Simulation summary

Compound	Symmetry	System	expt.	Theory	Remark	Result
ordered Ga0.25In0.75As	Pmm2, #25	-	-	DFT (PBEsol)	doubtful	Hill-averaged shear modulus GH 27.13 GPa; VRH Young's modulus 70.69 GPa; VRH Poisson's ratio 0.302; Vickers hardness (empirical model) 4.097 GPa; polycrystalline P-wave velocity 4.159 km s⁻¹; isotropic aggregate VS 2.213 km s⁻¹
hcp scandium	P63/mmc, #194	-	-	SCAN	-	N(E) within ~0.2 eV of EF 1.941 states/eV per atom
AsAl3B4N8	Pmm2, #25	-	-	PBE+D3(BJ)	-	average volume per atom 10.7 Å³/atom
Ni4CoSi10	I4/mmm, #139	-0.5% biaxial strain in the (001) plane	-	GFN1-xTB (tight binding)	-	energy relative to the unstrained structure 0.265 meV atom⁻¹; average of the two in-plane principal stresses (tension taken as positive) -0.218 GPa
ordered Ge0.25Si0.75	P3m1, #156	+3% biaxial strain in the (0001) plane, other dimensions held	-	Tersoff (force field)	-	minimum optical phonon frequency ω_min at the Γ point (imaginary modes negative) 139.7 1/cm
fcc lanthanum metal	-	-	volume = 37.30 Å³/atom (diffraction)	DFT (PBE)	-	average volume per atom 36.8 Å³/atom
ZnCd2MgS4	P3m1, #156	+0.8% uniaxial strain along [11-20]	-	mBJ	-	calculated direct band gap 2.887 eV
Ti2N2O	Cmc21, #36	-	-	SevenNet-0 (machine-learned potential)	-	K0 43 GPa
Al2CuNi2	P3m1, #156	-	-	DFT (PBE)	-	N(E) within ~0.2 eV of EF 0.551 states/eV per atom
ThAl	Cmcm	+3.6% uniaxial strain along [100], other dimensions held	-	DFT (r2SCAN)	-	minimum optical phonon frequency ω_min at the Γ point (imaginary modes negative) 79.59 1/cm
AlCuC2O6	R-3, #148	-	-	DFT (r2SCAN)	-	Hill-averaged shear modulus GH 28.42 GPa; VRH Young's modulus 78.52 GPa; C11 272.2 GPa; C12 86.46 GPa; C13 59.15 GPa
elemental silicon (Si)	-	-	volume = 20.02 Å³/atom (298 K, diffraction)	DFT (PBE)	-	average volume per atom 20.5 Å³/atom